DFT (PBEsol) run on PdNi₂CuIn₂ (Cmmm, no. 65) finished: enthalpy of formation = -0.01 eV atom⁻¹
r2SCAN meta-GGA run on SrPbCu₄O₆ (C2/m, no. 12) finished: enthalpy of formation = -1.18 eV atom⁻¹
PET-OMat-S (machine-learned potential) run on Ga₃PAs₂ (C2/c, no. 15) finished: enthalpy of formation = -0.01 eV atom⁻¹
PET-OMAD-S (machine-learned potential) run on BaYPd₄ (F4̄3m, no. 216) finished: enthalpy of formation = -0.61 eV atom⁻¹
DFT (PBEsol) run on RhCo (C2/m) finished: enthalpy of formation = 0.08 eV atom⁻¹
MACE-MPA-0+D3(BJ) (machine-learned potential) run on Mg4Nb2O9 (P63/m) finished: enthalpy of formation = -2.85 eV atom⁻¹ [experiment: Mg4Nb2O9 (P-3c1): formation enthalpy -4424 kJ/mol (powder, DSC heat of reaction of MgO with Nb2O5)]
vdW-DF2 run on TiTa₄Cr₅ (P4/mmm, no. 123) (remark: doubtful: it includes the strain energy of another functional's geometry) finished: enthalpy of formation = 0.05 eV atom⁻¹
MACE-MPA-0 (machine-learned potential) run on CdSiAs₂ (cadmium silicon arsenide) (Ama2, no. 40) finished: enthalpy of formation = -0.05 eV atom⁻¹ [experiment: CdSiAs2 (I-42d): formation enthalpy -74.5 kJ/mol]
DFT (PBEsol) run on Zr₃Au₂In (P4/mmm, no. 123) finished: enthalpy of formation = -0.50 eV atom⁻¹
DFT (PBEsol) run on TeO2Br2 (P4/mmm) finished: enthalpy of formation = -0.52 eV atom⁻¹
DFT (PBEsol) run on In2Al3PAs4 (Imm2) finished: enthalpy of formation = -0.34 eV atom⁻¹
HSE06 hybrid DFT run on Ta₂In (I4/mmm, no. 139) finished: enthalpy of formation = 0.05 eV atom⁻¹
r2SCAN meta-GGA run on La₂Ir₃Pd₄ (Fmmm, no. 69) finished: enthalpy of formation = -0.58 eV atom⁻¹
RPA@PBEsol run on NiCu2 (P-3m1) (remark: doubtful: it includes the strain energy of another functional's geometry) finished: enthalpy of formation = 0.00 eV atom⁻¹
optB88-vdW run on Ta₂CoIrSi₂ (P4̄m2, no. 115) (remark: doubtful: it includes the strain energy of another functional's geometry) finished: enthalpy of formation = -0.61 eV atom⁻¹
PET-MAD-S 1.6 (machine-learned potential) run on ordered CuCNSe₀.₅S₀.₅ (Pm, no. 6) finished: enthalpy of formation = 0.15 eV atom⁻¹
HSE06 hybrid DFT run on CuSnSiP₃ (Cm, no. 8) (remark: doubtful: it includes the strain energy of another functional's geometry) finished: enthalpy of formation = -0.12 eV atom⁻¹
r²SCAN+D3(BJ)-ATM run on La₂Rh₃Zn (R3̄m, no. 166) finished: enthalpy of formation = -0.75 eV atom⁻¹
PET-OMat-S (machine-learned potential) run on MnFe₁₄Co (Cmmm, no. 65) finished: enthalpy of formation = 0.01 eV atom⁻¹
OFR2 run on AlB₃P₄ (R3m, no. 160) (remark: doubtful: it includes the strain energy of another functional's geometry) finished: enthalpy of formation = -0.30 eV atom⁻¹
HSE06 hybrid DFT run on NiAs-type CrTe (P63/mmc) (remark: doubtful: it includes the strain energy of another functional's geometry) finished: enthalpy of formation = -0.41 eV atom⁻¹
rev-vdW-DF2 run on TaMo₃SSe₇ (Pm, no. 6) finished: enthalpy of formation = -0.75 eV atom⁻¹
DFT (PBEsol) run on Ba₃MnBi₂O₉ (P3̄m1, no. 164) finished: enthalpy of formation = -2.00 eV atom⁻¹
r2SCAN meta-GGA run on In₂B₂As₃Sb (Fmm2, no. 42) finished: enthalpy of formation = 0.16 eV atom⁻¹